Simulation summary

| formula | space group | case | functional | volume [Å³ per atom] | lab value |
|---|---|---|---|---|---|
| MgS | P63mc, #186 | -0.75% (11-20) biaxial strain | PET-MAD-S 1.6+D3(BJ) (machine-learned potential) | 22.2 | unstrained MgS (Fm-3m): volume 17.61 Å³/atom (diffraction) |
| B2Co3Hf | R-3m, #166 | - | GGA-PBE | 10.1 | B2Co3Hf (P6/mmm): volume 10.27 Å³/atom (diffraction) |